Simulation summary

MnFePtCo₅ (Pmmm) was studied in PBEsol, where its density of states within about 0.2 eV of the Fermi level equals 1.254 states/eV per atom, its spin polarisation near the Fermi level equals -37.21 % and its largest spin moment on one atom equals 2.938 μB.
W₄SSe₇ (P3m1) was studied in PBE+D3(BJ), where its density equals 9.277 g/cm³, its mean distance to the nearest neighbour equals 2.515 Å, its lattice constant a equals 3.270 Å, its lattice constant c equals 25.52 Å and its mean distance from the W site to its 6 nearest neighbours equals 2.521 Å.
Within PBE, Sr₂ZrGeO₆ (Fm3̄m) is found to have a theoretical smallest direct gap of 4.144 eV.
Na₂Be₃S₄ (P6̄m2) (+1.2% equibiaxial strain in (0001)) was studied in PBEsol (remark: doubtful), where its hole mass (harmonic mean over directions) equals 0.751 m_e.
Within PBE, CdHgSTe (P3m1) is found to have a lowest optical phonon at the zone centre (negative if imaginary) of 22.63 cm⁻¹.
Within PBEsol+D3(BJ)+SOC, a two-dimensional (2D) nanosheet of InTe (indium monotelluride) is found to have an ionization potential of 4.91 eV.
MnFeNi₆ (P4/mmm) (+1.2% equibiaxial strain in (110)) was studied in PBE, where its net magnetic moment equals 1.27 μB per atom.
Within PBE, a two-dimensional (2D) nanosheet of FeBr₂ (iron(II) bromide) (in-plane strain: +1%, biaxial) is found to have a net magnetic moment of 1.33 μB per atom.
Within PBE, zinc-blende aluminum phosphide (F4̄3m) (+1.6% equibiaxial strain in (001)) (remark: without LO-TO splitting) is found to have a highest zone-center phonon frequency of 420 cm⁻¹. Experimentally, unstrained AlP (zincblende, F-43m) has a zone-centre TO phonon of 439.4 cm⁻¹ (single crystal).
TaWC2 (P3m1) (-1.2% uniaxial strain along [1-100]) was studied in PBE, where its volume equals 13.5 Å³ per atom.
Within PBEsol, Fe₂CoNi₂ (I4mm) is found to have a density of states within about 0.2 eV of the Fermi level of 0.905 states/eV per atom, a spin polarisation near the Fermi level of -52.44 % and a largest spin moment on one atom of 2.511 μB.
Within r2SCAN, K4SbTaO6 (P3) (-4.5% uniaxial strain along [0001], other dimensions held) is found to have an energy relative to the unstrained cell of 16.02 meV/atom and a uniaxial stress, positive in tension of -7.065 GPa.
Within PBE+D3(BJ), 1T-PtSe2 (P-3m1) (+1.5% shear strain between [1-100] and [0001]) (remark: without LO-TO splitting) is found to have a highest zone-center phonon frequency of 217 cm⁻¹.
Na2Cd2CTe (Pmm2) was studied in MS2, where its theoretical band gap equals 0.00 eV.
Within PET-MAD-S 1.6 (machine-learned potential), Au₅Cu₃Sn₈ (P2/m) (+1% [001] uniaxial strain) is found to have an energy relative to the unstrained cell of 0.758 meV/atom and a uniaxial stress, positive in tension of 1.117 GPa.
SnSiS₄ (I4̄) was studied in PET-OMat-S (machine-learned potential), where its elastic constant C44 equals 16.75 GPa.
Within PBE, Ta₂C (tantalum hemicarbide) (Fd3̄m) is found to have a theoretical band gap of 0.00 eV. Experimentally, Ta2C (hexagonal) has a band gap of 0 eV (metallic, no gap).
A two-dimensional (2D) nanosheet of In₂SSeTe was studied in PBE+SOC, where its density of states within about 0.2 eV of the Fermi level equals 0.220 states/eV per atom.
Within PW91, TiHfC2 (P63mc) is found to have a theoretical smallest direct gap of 0.572 eV.
Within HSE06, In₃PAs₂ (I4̄m2) is found to have a theoretical band gap of 0.74 eV. As measured, In3PAs2 (alloy, F-43m) has a band gap of 0.7 eV (0 K, transmission edge and photoluminescence).
Within PET-OMat-S (machine-learned potential), Hf₃Ge₃N₈ (R3) is found to have a bulk modulus of 117 GPa.
Ti₃V₂Ge₃ (P6₃/mcm) was studied in LDA (VWN), where its theoretical band gap equals 0.00 eV.
Within vdW-DF-cx, Ag₅CdSn₂ (Pmm2) (+2% [100] uniaxial strain) is found to have a volume of 19.0 Å³ per atom.
4H-Au (P63/mmc) (+0.75% uniaxial strain along [0001]) was studied in RPBE, where its theoretical band gap equals 0.00 eV. Measurements on unstrained Au (Fm-3m) find a band gap of 0 eV (a metal, no gap).